Si by r2SCAN → shear modulus 68.5 GPa, Young's modulus 166 GPa [observed: shear modulus = 66.5 GPa, Young's modulus = 160 GPa (roughly)]
intermetallic MgNi2Be [P4/mmm] by r2SCAN → shear modulus 75 GPa, Young's modulus 190 GPa